[HSE] GeGa2O4 (Ama2), Sn substituting for Ga, substitution level 1/12: cell parameter a = 8.217 Å, length of lattice vector b = 10.10 Å, cell parameter along the c axis = 5.105 Å, mean distance between the dopant and its 4 nearest neighbours = 2.083 Å, ΔV_atom/V_atom = 1.241 %
[r²SCAN] Ti2RuAu (P4/mmm), Zr substituting for Ti, substitution level 1/16: cell parameter a = 3.064 Å, cell parameter along the c axis = 6.788 Å, mean distance between the dopant and its 13 nearest neighbours = 2.947 Å, ΔV_atom/V_atom = 1.231 %
[r²SCAN] La2ScInO6 (P2_1/c), Pb substituting for In, substitution level 1/4: cell parameter a = 8.262 Å, length of lattice vector b = 5.722 Å, cell parameter along the c axis = 5.912 Å, mean distance between the dopant and its 6 nearest neighbours = 2.286 Å, ΔV_atom/V_atom = 1.982 %
[HSE] KBrF6 (R-3m): cell parameter a = 7.728 Å, cell parameter along the c axis = 7.496 Å, crystallographic density D_x = 2.993 g cm⁻³, average nearest-neighbor distance = 1.999 Å, minimum distance between any two atoms = 1.860 Å
[r²SCAN] Ca6Pd2Ge (P-62m): cell parameter a = 7.829 Å, cell parameter along the c axis = 4.676 Å, crystallographic density D_x = 3.518 g cm⁻³, average nearest-neighbor distance = 3.046 Å, minimum distance between any two atoms = 2.941 Å
[HSE] Mg5MnS6 (C2/m): cell parameter a = 6.367 Å, length of lattice vector b = 11.03 Å, cell parameter along the c axis = 6.367 Å, conventional unit-cell parameter β = 109.5 deg
[GGA-PBEsol] Ge8S3SeTe4 (Cm): cell parameter a = 17.77 Å, length of lattice vector b = 3.975 Å, cell parameter along the c axis = 12.97 Å, conventional unit-cell parameter β = 124.5 deg
[r²SCAN] L12 Fe3Ga: cell parameter a = 3.641 Å; vs experiment: a = 3.679 Å (diffraction)